{"compound": "Co2AgCu", "space_group": "I4/mmm", "method": "EAM (force field)", "remark": "doubtful: it relaxed to a cell whose proportions differ from the given one's by over 8%", "volume [A^3/atom]": 13.1}
{"compound": "Zr₂PdAl₃", "space_group": "P6₃/mmc", "method": "EAM (force field)", "remark": "doubtful: it relaxed to a cell whose proportions differ from the given one's by over 8%", "volume [A^3/atom]": 18.3}
{"compound": "Y₄Zn₂SnSiN₈", "space_group": "Cm", "method": "PET-OMat-S+D3(BJ) (machine-learned potential)", "volume [A^3/atom]": 15.7}
{"compound": "FeCo₂Ge", "space_group": "Fm3̄m", "method": "WC", "volume [A^3/atom]": 11.4}
{"compound": "PbFCl-type NdSF", "method": "r2SCAN", "volume [A^3/atom]": 17.8, "experiment": "volume 17.88 Å³/atom (diffraction)"}
{"compound": "CaMgAu₂", "space_group": "R3̄m", "method": "r2SCAN", "volume [A^3/atom]": 22.1}
{"compound": "VMoPt₄", "space_group": "Pmmm", "method": "r2SCAN", "volume [A^3/atom]": 14.8}
{"compound": "CaPb₄TeSe₄", "space_group": "I4/m", "method": "HSE06", "volume [A^3/atom]": 30.0}
{"compound": "SrRuO₃", "space_group": "Imma", "method": "SevenNet-l3i5 (machine-learned potential)", "volume [A^3/atom]": 12.6, "experiment": "SrRuO3 (Pnma): volume 12.08 Å³/atom (diffraction)"}
{"compound": "Hf6Ni2CO", "space_group": "C2/m", "method": "PET-MAD-S 1.6 (machine-learned potential)", "volume [A^3/atom]": 15.7}
{"compound": "Ba₂ThCu₂S₅", "space_group": "C2/m", "method": "r2SCAN", "volume [A^3/atom]": 24.0, "experiment": "volume 23.49 Å³/atom (100 K, diffraction)"}
{"compound": "FeCo₂Ni₂", "space_group": "R3m", "method": "MEAM (force field)", "volume [A^3/atom]": 11.2}
{"compound": "La₂Hf", "space_group": "Immm", "method": "PET-OMat-S (machine-learned potential)", "volume [A^3/atom]": 31.0}
{"compound": "Sr₂Zr₃O₈", "space_group": "C2/m", "method": "PBEsol", "volume [A^3/atom]": 15.1}
{"compound": "Pt4Cu", "space_group": "I4/m", "method": "HSE06", "volume [A^3/atom]": 14.6}
{"compound": "Si₄CSn₃", "space_group": "P4̄m2", "method": "GFN1-xTB (tight binding)", "volume [A^3/atom]": 21.9}